DFT results

Ag4H3F (space group #139) by DFT-r2SCAN -> crystallographic density Dx 7.722 g/cm³, nearest-neighbor distance averaged over all atoms 1.932 Å, lattice constant a 4.930 Å, c-axis length 8.025 Å, average distance from the Ag site to its 6 nearest neighbors 2.318 Å
HfTi2Ir9 (space group #164) by DFT-r2SCAN -> crystallographic density Dx 18.89 g/cm³, nearest-neighbor distance averaged over all atoms 2.724 Å, lattice constant a 5.498 Å, c-axis length 6.729 Å, mean interatomic distance between titanium and its 12 nearest neighbouring atoms 2.740 Å, mean interatomic distance between hafnium and its 12 nearest neighbouring atoms 2.765 Å
Ti2TaAl (space group Fm-3m) by DFT-r2SCAN -> crystallographic density Dx 7.561 g/cm³, nearest-neighbor distance averaged over all atoms 2.787 Å, lattice constant a 6.437 Å, average distance from the Al site to its 8 nearest neighbors 2.787 Å
TaNbRu4Cu2 (space group #139) by DFT-r2SCAN -> crystallographic density Dx 11.95 g/cm³, nearest-neighbor distance averaged over all atoms 2.671 Å, lattice constant a 5.568 Å, c-axis length 7.220 Å, average distance from the Cu site to its 12 nearest neighbors 2.709 Å
CdSiBi2 (space group #122) by DFT-r2SCAN -> crystallographic density Dx 6.891 g/cm³, nearest-neighbor distance averaged over all atoms 2.751 Å, lattice constant a 6.576 Å, c-axis length 12.45 Å, average distance from the Si site to its 4 nearest neighbors 2.702 Å
VRhCo4 (space group #216) by DFT-r2SCAN (remark: doubtful) -> crystallographic density Dx 9.015 g/cm³, nearest-neighbor distance averaged over all atoms 2.462 Å, lattice constant a 6.596 Å, average distance from the V site to its 16 nearest neighbors 2.765 Å
Rb4GaBr5 (space group #79) by DFT-HSE06 -> crystallographic density Dx 3.309 g/cm³, nearest-neighbor distance averaged over all atoms 3.253 Å, lattice constant a 10.83 Å, c-axis length 6.939 Å, average distance from the Rb site to its 6 nearest neighbors 3.469 Å
MgSiSb2 (space group I-42d) by DFT-r2SCAN -> crystallographic density Dx 4.056 g/cm³, nearest-neighbor distance averaged over all atoms 2.651 Å, lattice constant a 6.390 Å, c-axis length 11.87 Å, average distance from the Sb site to its 2 nearest neighbors 2.595 Å
CrB-type YGe (space group Cmcm) by DFT-r2SCAN -> crystallographic density Dx 5.901 g/cm³, nearest-neighbor distance averaged over all atoms 2.829 Å, lattice constant a 4.280 Å, b-axis lattice constant 10.73 Å, c-axis length 3.958 Å, average distance from the Ge site to its 9 nearest neighbors 2.962 Å; vs lab value: a = 4.262, b = 10.694, c = 3.941 Å (powder, diffraction, on the paper's own axes)
Cr3FeAl4 (space group #123) by DFT-PBEsol (remark: not the ground state) -> crystallographic density Dx 5.096 g/cm³, nearest-neighbor distance averaged over all atoms 2.552 Å, lattice constant a 2.973 Å, c-axis length 11.79 Å, average distance from the Cr site to its 14 nearest neighbors 2.757 Å
MoGa3 (space group #221) by DFT-r2SCAN -> crystallographic density Dx 8.257 g/cm³, nearest-neighbor distance averaged over all atoms 2.789 Å, lattice constant a 3.944 Å, average distance from the Ga site to its 12 nearest neighbors 2.789 Å
SrMg5Te6 (space group C2/m) by DFT-HSE06 -> crystallographic density Dx 4.824 g/cm³, nearest-neighbor distance averaged over all atoms 2.926 Å, lattice constant a 7.433 Å, b-axis lattice constant 12.90 Å, c-axis length 7.423 Å, cell angle beta (conventional cell) 109.4 degrees